## w-BN, (11-20) biaxial strain, ε = +1%
PET-OMat-S (machine-learned potential) results
total energy per atom referenced to zero strain: 3.564 meV atom⁻¹
average in-plane normal stress (+ tensile, − compressive): 9.349 GPa

## copper tungsten oxide CuWO4 (space group P-1, No. 2), (010) biaxial strain, ε = -1.5%
CHGNet 0.3.0+D3(BJ) (machine-learned potential) results
atomic volume: 11.1 Å³ per atom
expt.: unstrained CuWO4 (P-1): volume 11.02 Å³/atom (diffraction)

## B2 NiMn (space group Pm-3m, No. 221)
PBEsol results
density of states within about 0.2 eV of the Fermi energy: 0.777 states/eV per atom
Fermi velocity averaged over the Fermi surface: 3.461 10⁵ m/s
spin polarization near the Fermi level: -63.10 %
maximum site-projected spin moment: 3.333 μ_B

## SbNbCl8 (space group C2/m, No. 12)
LDA results
remark: doubtful: it includes the strain energy of another functional's geometry
ΔHf: -1.09 eV atom⁻¹

## copper gallium indium selenide Cu2GaInSe4 (space group I-4, No. 82)
PET-OMat-S (machine-learned potential) results
atomic volume: 24.0 Å³ per atom

## rock-salt LuS (space group Fm-3m, No. 225)
revTPSS results
density of states within about 0.2 eV of the Fermi energy: 0.409 states/eV per atom
Fermi velocity averaged over the Fermi surface: 9.447 10⁵ m/s

## elpasolite K2NaCrF6
PBE results
G_Hill: 25.24 GPa
E_Hill: 63.46 GPa
stiffness matrix element C11: 86.91 GPa
stiffness matrix element C12: 21.90 GPa
stiffness matrix element C44: 21.29 GPa
maximum site-projected spin moment: 2.801 μ_B

## hafnium tin oxide HfSnO4 (space group Pmn2_1, No. 31), P = 2 GPa
PET-OMat-S (machine-learned potential) results
atomic volume: 12.5 Å³ per atom